| Crystal | Symmetry | Case | experimental value | Method | Result |
|---|---|---|---|---|---|
| Bi1 Br12 Cs4 Nb1 | R-3m | - | - | PBE | lattice constant a 8.102 Å; lattice constant c 39.57 Å; density 3.969 g/cm³; mean distance to the nearest neighbour 2.935 Å; mean distance from Br to its nearest neighbour 2.719 Å |
| Ge2 Th3 | P4/mbm | - | a = 7.951, c = 4.194 Å (diffraction), density 10.48 g/cm³ (tetragonal) | r2SCAN | lattice constant a 7.997 Å; lattice constant c 4.165 Å; density 10.49 g/cm³; mean distance to the nearest neighbour 2.969 Å; shortest distance between two atoms 2.742 Å |
| Hf1 O4 Si1 | P-42_1m | - | Hf1 O4 Si1 (phase not stated): density 6.97 g/cm³ | r2SCAN | lattice constant a 4.486 Å; lattice constant c 5.957 Å; density 7.495 g/cm³; mean distance to the nearest neighbour 1.831 Å; shortest distance between two atoms 1.778 Å |
| LiTl2InF6 | Fm-3m | - | - | PBE | lattice constant a 8.560 Å |
| Nb1 S1 Se1 | P-6m2 | Se-site I, 1 in every 8 substituted | - | PBE+D3(BJ) | lattice constant a 3.374 Å; lattice constant c 12.37 Å; mean distance from the doped site to its 3 nearest neighbours 2.816 Å; change in volume per atom 2.152 % |
| PdNiGeSi | Pmm2 | - | - | PBE | lattice constant a 3.333 Å; lattice constant b 3.371 Å; lattice constant c 4.990 Å; density 7.874 g/cm³; mean distance to the nearest neighbour 2.393 Å; shortest distance between two atoms 2.383 Å |
| Al1 In1 Mg1 O4 | Imma | - | - | r2SCAN | lattice constant a 5.919 Å; lattice constant b 6.128 Å; lattice constant c 8.599 Å |
| Li11 Mg1 | P-6m2 | - | - | PBEsol | lattice constant a 3.051 Å; lattice constant c 30.66 Å |
| Ga1 In2 P3 | P3m1 | - | - | PBEsol | lattice constant a 4.053 Å; lattice constant c 9.958 Å |
| ZrTa6C7 | R-3m | Mo substituting for Ta (site 1 of 3), 5.56% Mo | - | PBEsol | lattice constant a 3.157 Å; lattice constant c 54.13 Å; mean distance from the doped site to its 6 nearest neighbours 2.225 Å; change in volume per atom -0.330 % |
| B2AlN3 | P3m1 | Si substituting for B (site 2 of 4), 6.25% Si | - | PBEsol | lattice constant a 2.752 Å; lattice constant c 13.75 Å; mean distance from the doped site to its 4 nearest neighbours 1.752 Å; change in volume per atom 1.913 % |
| Ge1 Sb2 Te4 | R3m | Ge-site Ag, 1 in every 4 substituted | - | rev-vdW-DF2 | lattice constant a 4.265 Å; lattice constant c 40.85 Å; mean distance from the doped site to its 3 nearest neighbours 2.851 Å; change in volume per atom -1.629 % |